TiNiCuAl (space group No. 216), +1% isotropic strain within the (001) plane
functional: HSE12s
mean atomic volume: 13 Å^3/atom

LaInO3 (space group No. 194), -3% [11-20] uniaxial strain, lateral dimensions fixed
functional: DFT-r2SCAN
static k value: 18
measured: unstrained LaInO3 (orthorhombic perovskite, Pnma): static permittivity 23.7 (single crystal)

LaLu2Cu (space group P4mm)
functional: BEEF-vdW
electronic density of states near the Fermi level (within about 0.2 eV): 1.455 states/eV per atom
avg. Fermi velocity vF: 2.354 10⁵ m/s

Pt4Au (space group No. 87)
functional: DFT-PBEsol
electronic density of states near the Fermi level (within about 0.4 eV): 1.262 states/eV per atom